First-principles data

compound	space group	system	method	result	experiment
tetragonal Li<sub>2</sub>N<sub>2</sub>Si	I4/mmm, No. 139	-	PET-MAD-S 1.6 (machine-learned potential)	formation energy from the elements -0.5 eV/atom	-
theta-TaN	P-6m2	at 6 GPa	PET-MAD-S 1.6 (machine-learned potential)	atomic volume 10 Å3/atom	TaN (P-6m2) at ambient pressure: volume = 10.78 Å³/atom (diffraction)
hexagonal CN<sub>2</sub>Nb<sub>2</sub>Ti	P-6m2, No. 187	-	r²SCAN	D(E) averaged from about 0.2 eV below to about 0.2 eV above E<sub>F</sub> 0.672 states/eV per atom	-
half-Heusler FeNbSb	-	-	r²SCAN	minimum optical phonon frequency ω<sub>min</sub> at the Γ point (imaginary modes negative) 209.2 cm-1	-